Calculations on thortveitite-type scandium pyrosilicate with r2SCAN+rVV10 yield a computed VBM–CBM gap of 4.86 eV.

Calculations on TiPbCSn (P3m1) with RPBE yield a computed VBM–CBM gap of 0.00 eV.

Calculations on Zn3SSe2 (P3m1) with HSE06@PBE yield a computed VBM–CBM gap of 2.49 eV.

Calculations on HfOs2 Laves phase with PBE+rVV10L yield a computed VBM–CBM gap of 0.00 eV. Measurements on it find a band gap of 0 eV (a metal, no gap).

Calculations on InGa4AlN6 (P3m1, No. 156) with PBE0@PBE yield a computed VBM–CBM gap of 2.76 eV.

With HSE06@PBE, we obtain for Na2WO4 (sodium wolframate) (Fd-3m, No. 227) (P = 10 GPa) a computed VBM–CBM gap of 6.98 eV.

With HSE06@PBE, we obtain for Se5S (P1, No. 1) (+2% [001] uniaxial strain, lateral dimensions fixed) a computed VBM–CBM gap of 1.62 eV.

With HSE, we obtain for InN (indium mononitride) (F-43m, No. 216) a computed VBM–CBM gap of 0.39 eV. Experiment gives InN (F-43m) a band gap of 0.61 eV (zincblende, direct).